First-principles data

PBEsol run on CsRbThBaS4 [P2/m, monoclinic] finished: bulk modulus B0 = 37 GPa
r2SCAN run on ScCd3AlO6 [R3m], on the lattice of ScZn3AlO6 (remark: without LO-TO splitting) finished: highest-frequency Γ mode without LO–TO splitting = 940 cm-1
PBEsol run on CaZn2As2 [P-3m1, trigonal], (0001) plane strained biaxially by -1% finished: direction-averaged hole mass mh (harmonic mean) = 0.147 m_e, E(ε) − E(0) = 2.192 meV/atom, mean in-plane stress σ∥ (positive = tensile) = -1.628 GPa
HSE06 run on BaMnSb [P4/nmm, tetragonal] (remark: not the ground state) finished: elastic modulus C13 = 27.34 GPa, elastic modulus C33 = 40.09 GPa, elastic modulus C44 = 17.85 GPa, maximum local spin moment = 4.437 μB, isotropic Poisson ratio (VRH) = 0.272, speed of sound (longitudinal, polycrystalline) = 3.299 km/s
rigid-ion Morse (force field) run on Sr3Sc4O9 [R-3, rhombohedral] (remark: without LO-TO splitting) finished: highest-frequency Γ mode without LO–TO splitting = 854 cm-1
LAK run on CsKO2Cl [Cm], on the lattice of CsRbO2Cl finished: electronic DOS in a window of about ±0.2 eV centered on the Fermi energy = 1.842 states/eV per atom
LDA run on SnMoSe4 [Cm, monoclinic] finished: calculated Eg = 0.00 eV
LDA run on NaGa4 [I4/mmm, tetragonal] finished: volume per atom = 19.0 Å³ per atom [experimental value: volume 19.96 Å³/atom (diffraction)]
r²SCAN+D3(BJ) run on CdHOBr [P6_3mc, hexagonal], (0001) plane strained biaxially by +4.5% finished: E(ε) − E(0) = 18.58 meV/atom, mean in-plane stress σ∥ (positive = tensile) = 3.925 GPa
HSE06 run on NaRa2O6I [Fm-3m, cubic] finished: calculated Eg = 4.32 eV
rigid-ion Morse (force field) run on Sr6SiO8 [Fm-3m] finished: Hill shear modulus = 47.11 GPa, modulus of elasticity (Hill average) = 118.0 GPa, elastic modulus C11 = 157.0 GPa, elastic modulus C12 = 40.68 GPa, elastic modulus C44 = 40.91 GPa, isotropic Poisson ratio (VRH) = 0.253
r2SCAN run on Fr2Au6Se3S [Cm] finished: calculated direct gap Eg,dir = 2.379 eV